Computed values

We ran r²SCAN+rVV10 on NbTaS4 (P-6m2) and found that its mean atomic volume is 19.5 Å3/atom.
When BaY2ZnO5 (Pnma) is calculated with r2SCAN, the mean atomic volume is 13.8 Å3/atom. When it is measured, the volume is 13.81 Å³/atom (diffraction).
We ran r2SCAN on Rh2S3 (R-3c) and found that its mean atomic volume is 16.3 Å3/atom. In the lab, Rh2S3 (Pbcn) shows a volume of 15.54 Å³/atom (diffraction).
We ran r2SCAN on OsO2 (P42/mnm) and found that its mean atomic volume is 10.6 Å3/atom. Measurements on it find a volume of 10.75 Å³/atom (diffraction).
When LiSi6S (R-3m) is calculated with r²SCAN+rVV10, the mean atomic volume is 19.4 Å3/atom.
We ran r2SCAN on Ga3In5 (I4/mcm) and found that its mean atomic volume is 23.6 Å3/atom.
When K2NiF4-type ZnRb2F4 (I4/mmm) is calculated with r2SCAN, the mean atomic volume is 16.7 Å3/atom.
We ran r2SCAN on TiHoNaO4 (P-421m) and found that its mean atomic volume is 12.4 Å3/atom.
We ran r²SCAN+rVV10 on La2Te (P4/nmm) and found that its mean atomic volume is 32.2 Å3/atom.
When Sn2OF2 (C2/m) is calculated with r2SCAN, the mean atomic volume is 18.9 Å3/atom. In experiments on it, the volume is 18.87 Å³/atom (diffraction).
We ran PBEsol on GaCaLi2 (Fm-3m) and found that its mean atomic volume is 19.3 Å3/atom.
We ran r2SCAN on SrPbC2N4 (Pmc21) and found that its mean atomic volume is 17.0 Å3/atom.
When K3SbS4 (I-43m) is calculated with r²SCAN+rVV10, the mean atomic volume is 28.0 Å3/atom. In experiments on K3SbS4 (Cmc21), the volume is 29.12 Å³/atom (diffraction).
We ran r²SCAN+rVV10 on InKBr2 (R-3m) and found that its mean atomic volume is 35.4 Å3/atom.
We ran r2SCAN on CuRaH2 (I4/mcm) and found that its mean atomic volume is 17.2 Å3/atom.
We ran r2SCAN on Tl3MgCa2 (P4/mmm) and found that its mean atomic volume is 26.8 Å3/atom.
We ran r2SCAN on BiZnNa (P4/nmm) and found that its mean atomic volume is 25.7 Å3/atom.
We ran r2SCAN on AsO2 (C2/c) and found that its mean atomic volume is 10.4 Å3/atom. Experimentally, AsO2 (Pnma) has a volume of 13.63 Å³/atom (diffraction).
When W2Te3O15 (R-3c) is calculated with r2SCAN, the mean atomic volume is 12.0 Å3/atom.
We ran r2SCAN on Sc2YTe3 (P63/mmc) and found that its mean atomic volume is 26.9 Å3/atom.
We ran r2SCAN on Rh2Sr3Ge2 (I4/mmm) and found that its mean atomic volume is 29.7 Å3/atom.
When KPCl6 (R-3) is calculated with r²SCAN+rVV10, the mean atomic volume is 23.9 Å3/atom.
We ran r²SCAN+rVV10 on In4CdRb2As (Pmmn) and found that its mean atomic volume is 30.0 Å3/atom.
We ran r2SCAN on AlLuGeO5 (Pbam) and found that its mean atomic volume is 10.3 Å3/atom.
We ran r²SCAN+rVV10 on Li2SnSiS4 (I-42m) and found that its mean atomic volume is 19.6 Å3/atom.
When La4Ge3 (I-43d) is calculated with r²SCAN+rVV10, the mean atomic volume is 29.1 Å3/atom.
When kotulskite (PdTe) (P63/mmc) is calculated with rev-vdW-DF2, the mean atomic volume is 21.7 Å3/atom. Experiment gives PdTe (P63/mmc) a volume of 21.17 Å³/atom (diffraction).
When NbNi5Ga4 (R-3m) is calculated with r2SCAN, the mean atomic volume is 12.5 Å3/atom.
We ran r2SCAN on CoScBC (P4/nmm) and found that its mean atomic volume is 10.7 Å3/atom.
When Hg2Na3 (P42/mnm) is calculated with r2SCAN, the mean atomic volume is 27.5 Å3/atom. Experimentally, it has a volume of 27.57 Å³/atom (193 K, diffraction).
When ZrCuKTe3 (Cmcm) is calculated with r²SCAN+rVV10, the mean atomic volume is 28.9 Å3/atom.
We ran r2SCAN on TiBeRb2O4 (F-43m) and found that its mean atomic volume is 15.6 Å3/atom.